Simulation summary

## ordered Ta0.5Nb0.5Bi (Imm2, no. 44)
DFT (PBE) results
ΔHf: 0.5 eV/atom

## Mn2P2S3Se3 (Cm), -1.5% biaxial strain in the (001) plane
LDA+U results
magnetic moment per atom: 0.0 μB per atom

## Si5Ge3 (P-43m)
r2SCAN meta-GGA results
remark: without LO-TO splitting
highest-frequency Γ mode without LO–TO splitting: 474 cm-1

## LuNbC2 (R-3m)
r2SCAN meta-GGA results
N(EF): 0.147 states/eV per atom

## ordered In0.5Ga0.5P0.5As0.5 (P3m1, no. 156), under 4 GPa
r2SCAN+D3(BJ) results
calculated band gap Eg: 0.5 eV

## delta′-NbN (P63/mmc), +2.4% biaxial strain in the (0001) plane, other dimensions held
DFT (PBEsol) results
⟨dNN⟩: 2.225 Å
minimum first-shell distance around N: 2.225 Å
distance from nitrogen to the furthest atom in its first coordination sphere: 2.225 Å

## ordered Mg0.5Zn0.5O (R-3m, no. 166)
r2SCAN meta-GGA results
calculated band gap Eg: 3.4 eV
experiment: Mg0.5Zn0.5O (alloy): band gap = 4.5 eV (film, metastable solid solution)

## CdSeMoO6, sheet
HSE06@PBE results
EA: 4.6 eV

## Hf2SiN4 (I-42d, no. 122)
WC results
remark: doubtful: it includes the strain energy of another functional's geometry
ΔHf: -1.7 eV/atom

## stannite Cu2HgSiTe4 (I-42m), +0.75% uniaxial strain along [110]
r2SCAN meta-GGA results
cell volume per atom: 28 A^3/atom

## LiGe (Immm, no. 71)
DFT (PBEsol) results
electronic density of states near the Fermi level (within about 0.2 eV): 0.179 states/eV per atom
average band velocity magnitude at EF: 6.660 10⁵ m/s

## Ba2TiSnO6 (P4/mmm, no. 123)
r2SCANh results
calculated Eg (direct): 3.295 eV

## stannite-type Cu2MnSnS4
PET-OMat-S (machine-learned potential) results
cell volume per atom: 21 A^3/atom

## AlYIn2O6 (P3m1), at 9 GPa
rSCAN results
calculated band gap Eg: 2.5 eV

## defect chalcopyrite ZnAl2Se4, -2% axial strain in the [001] direction
PET-OMat-S (machine-learned potential) results
lowest zone-center optical phonon frequency (negative if imaginary): 79.58 cm-1

## SnSi5C6 (P3m1, no. 156)
DFT (PBEsol) results
electron effective mass m*: 0.44 mₑ

## Al4PSbAs2 (I-4), +0.8% biaxial strain in the (110) plane
DFT (PBEsol) results
cell volume per atom: 24 A^3/atom

## nordenskiöldine (CaB2SnO6)
MACE-MPA-0 (machine-learned potential) results
cell volume per atom: 11 A^3/atom
experiment: volume = 10.96 Å³/atom (diffraction)

## B2 AlRu (Pm-3m, no. 221), lattice fixed to that of TiRu
DFT-LDA results
electronic density of states near the Fermi level (within about 0.2 eV): 0.910 states/eV per atom
average band velocity magnitude at EF: 4.971 10⁵ m/s

## O1-CoO2 (P-3m1, no. 164)
LDA+U results
max. atomic spin moment ms: 1.076 μB

## Sr2SeSO6 (Pm, no. 6)
SCAN results
cell volume per atom: 15 A^3/atom

## NiCu (P-6m2, no. 187)
MEAM (force field) results
energy relative to the CuPt-type phase: 14.59 meV atom⁻¹

## ordered KHgP0.5Sb0.5 (P-6m2, no. 187)
DFT (PBEsol) results
lowest zone-center optical phonon frequency (negative if imaginary): -32.08 cm-1

## Mg2GeO2Se2 (Cm, no. 8), -4.5% axial strain in the [010] direction
PET-OMAD-S (machine-learned potential) results
strain-induced change in total energy: 9.209 meV atom⁻¹
uniaxial tensile stress (negative in compression): -3.116 GPa

## BiGaS3 (R3c, no. 161)
r2SCAN meta-GGA results
electron effective mass m*: 1.28 mₑ

## CdMnSe2 (Pm, no. 6), (100) biaxial strain, ε∥ = +3%, ε⊥ = 0
DFT-LDA results
magnetic moment per atom: 0.0 μB per atom

## ScGe2SbTe5 (P3m1, no. 156), (0001) biaxial strain, ε = -2%
rev-vdW-DF2 results
cell volume per atom: 28 A^3/atom

## Ti2Se (P-3m1, no. 164)
DFT (PBEsol) results
cell volume per atom: 17 A^3/atom
experiment: Ti2Se (Pnnm): volume = 16.46 Å³/atom (diffraction)

## Mg2Sn3O5 (R3m, no. 160)
SevenNet-0 (machine-learned potential) results
ΔHf: -1.6 eV/atom

## AuSbS2 (C2/m), at 0.5 GPa
DFT (PBE) results
cell parameter a: 6.984 Å
lattice parameter b: 3.873 Å
c lattice constant: 7.367 Å
D_calc: 7.291 g/cc
⟨dNN⟩: 2.638 Å
minimum first-shell distance around Au: 2.587 Å

## AlB3N3As (P3m1, no. 156)
revPBE+D3(BJ) results
electronic density of states near the Fermi level (within about 0.2 eV): 0.212 states/eV per atom

## ordered GeS0.5Se0.5, free-standing 2D crystal
DFT (PBE) results
E_vac − E_VBM: 4.7 eV